Fe3CoPdCu (space group Amm2) was studied in DFT (PBEsol), where its V/N equals 12 Å^3/atom.
zinc silicon nitride (space group P3m1) was studied in MACE-MPA-0 (machine-learned potential), where its bulk elastic modulus equals 165 GPa.
Hf4Ti2C3N3 (space group Pm) ([001], [010] shear strain component = +2.25%) was studied in DFT (PBE), where its mean nearest-neighbor separation equals 2.204 Å, its min. C–1NN distance equals 2.136 Å and its longest C bond length in the first coordination shell equals 2.313 Å.
LiAlSe2 (space group R-3m) was studied in optB88-vdW, where its bulk elastic modulus equals 51 GPa.
In experiments on In2O3 (R-3c), the volume is 12.61 Å³/atom (diffraction). corundum-type diindium trioxide was studied in PET-OMAD-S (machine-learned potential), where its V/N equals 13 Å^3/atom.
In6Al2N7P (space group Cm) was studied in HSEsol, where its calculated E_gap equals 0.0 eV.
Within SevenNet-0 (machine-learned potential), Sr3ZrRuO7 (space group I4mm) is found to have a V/N of 15 Å^3/atom.
Within MACE-MPA-0 (machine-learned potential), LiScNb2O6 (space group P4/mmm) is found to have a V/N of 13 Å^3/atom.
Ni3Cu3Sn2 (space group R3m) (pressurized to 1.5 GPa) was studied in MACE-MPA-0 (machine-learned potential), where its V/N equals 13 Å^3/atom.
In experiments on Mo (Im-3m), the volume is 15.58 Å³/atom (diffraction). Within SevenNet-l3i5 (machine-learned potential), molybdenum (space group Im-3m) is found to have a V/N of 16 Å^3/atom.
Within MACE-MPA-0 (machine-learned potential), Bi2TiFeO6 (space group Amm2) (-4.5% (001) biaxial strain) is found to have a strain-induced change in total energy of 36.14 meV per atom and a half-trace of the in-plane stress tensor (compression negative) of -8.087 GPa.
Within AM05, zirconium(III) nitride (space group Fm-3m) (constrained to the TiN lattice) is found to have an elastic modulus C44 of 126.2 GPa.
Within DFT (PBEsol), NbVN2 (space group Pmm2) is found to have an E_f of -1.3 eV per atom.
Experiment gives Si (Fd-3m) a shear modulus of 66.5 GPa, a Young's modulus of 160 GPa (300 K, nominal value), a Vickers hardness of 11.7 GPa (175 g load) and a longitudinal speed of sound of 9 km/s (anisotropic). Experiment gives Si (cubic, Fd-3m) a Poisson's ratio of 0.28. Within DFT (PBEsol), open-framework Si (Si24) (space group Cmcm) is found to have a VRH shear modulus G of 46.38 GPa, an E_VRH of 117.0 GPa, a Poisson's ratio from the Hill-averaged bulk and shear moduli of 0.261, a Vickers hardness (empirical model) of 7.004 GPa and an aggregate compressional wave velocity VP of 8.144 km s⁻¹.
Within DFT (PBE), KBiO3 (space group Pm-3m) (on the lattice of KNbO3) (remark: doubtful) is found to have a density of electronic states g(E) within roughly 0.2 eV on either side of the Fermi level of 0.187 states/eV per atom.
LiDyPd4 (space group F-43m) (-1.5% (001) biaxial strain) was studied in DFT (PBEsol) (remark: doubtful: the cells may be in different spin or electronic states, so their differences needn't come from the stated change), where its strain perpendicular to the (001) plane equals 1.474 %.
Within SevenNet-l3i5 (machine-learned potential), Co4GeTi (space group P-6m2) (pressurized to 20 GPa) is found to have a V/N of 11 Å^3/atom.
Within LAK, Ta2Nb2WB5 (space group R-3m) (constrained to the Ta2Nb2WC5 lattice) is found to have a density of electronic states g(E) within roughly 0.2 eV on either side of the Fermi level of 0.210 states/eV per atom.
In experiments on LiNbO3 (R-3), the volume is 11.26 Å³/atom (diffraction). Within revTPSS, ilmenite-type LiNbO3 (space group R-3) is found to have a V/N of 11 Å^3/atom.
MgCd5S6 (space group P31m) (+3% strain applied along the [0001] axis) was studied in HSE06 hybrid DFT, where its calculated lowest direct band-gap energy E_dir equals 2.237 eV.
A free-standing 2D crystal of aluminium monoselenide (uniaxial strain εxx = +1.5%, x ∥ shortest lattice vector) was studied in WC, where its hole effective mass (harmonic mean over directions) equals 0.731 m₀.
Within DFT (PBEsol), FeCo2Pd (space group P4/mmm) is found to have an E_f of 0.0 eV per atom.
TiTaO4 (space group P-42_1m) (-0.75% (001) biaxial strain) was studied in AM05, where its density of electronic states g(E) within roughly 0.4 eV on either side of the Fermi level equals 0.529 states/eV per atom, its spin polarization ratio near the Fermi energy equals 44.03 %, its maximum site-projected spin moment equals 0.639 μB, its strain-induced change in total energy equals 1.597 meV per atom and its half-trace of the in-plane stress tensor (compression negative) equals -2.762 GPa.
Experimentally, Ni4B3 (C2/c) has a volume of 8.52 Å³/atom (diffraction). Ni4B3 (space group C2/c) was studied in DFT (PBEsol), where its V/N equals 8 Å^3/atom.